Q: What does r²SCAN give for the (010) surface of K2CdSbH [P21/m] (9.6 Å film)?
A: The calculated E_g^dir is 1.701 eV.

Q: What does r2SCAN+D3(BJ) give for ZnBi2F12 [P-1]?
A: The calculated E_g^dir is 2.825 eV.

Q: What does HSE give for the (110) facet of tetragonal CsAuC2 [P4/mmm] (slab thickness = 16.7 Å)?
A: The calculated E_g^dir is 2.700 eV.

Task: estimate the HSE result for the (100) surface of CsCNSe [Pnma] (4.0 Å film).
Answer: calculated E_g^dir 4.778 eV

As measured, BaSnO3 (cubic perovskite, Pm-3m) has a smallest direct gap of 3.1 eV (single crystal, optical transmission).
Q: What does AM05 give for rhombohedral barium stannate [R-3]?
A: The calculated E_g^dir is 3.257 eV.

Task: estimate the HSE result for tetragonal Ag2GaBO4 [I-4].
Answer: calculated E_g^dir 2.454 eV

Q: What does LDA give for the (11-20) facet of hexagonal YAlCO [P63mc] (slab thickness = 8.6 Å)?
A: The calculated E_g^dir is 1.222 eV.

Q: What does MS-B86bl give for the (110) facet of monoclinic KAg3Te2 [C2/m] (slab thickness = 13.0 Å)?
A: The calculated E_g^dir is 0.956 eV.

Task: estimate the HSE result for the (11-20) facet of hexagonal Sc2CS [P63/mmc] (slab thickness = 3.4 Å).
Answer: calculated E_g^dir 2.224 eV

Q: What does LDA give for the (110) facet of cubic Cs2KIrH6 [Fm-3m] (slab thickness = 12.4 Å)?
A: The calculated E_g^dir is 1.792 eV.

Q: What does r²SCAN give for the (10-10) facet of trigonal GaSiO3 [P-31m] (slab thickness = 8.1 Å)?
A: The calculated E_g^dir is 3.758 eV.

When HfO2 (monoclinic, P21/c) is measured, the smallest direct gap is 5.61 eV (powder, 300 K, diffuse reflectance).
Q: What does HISS+SOC give for t-hafnia?
A: The calculated E_g^dir is 7.235 eV.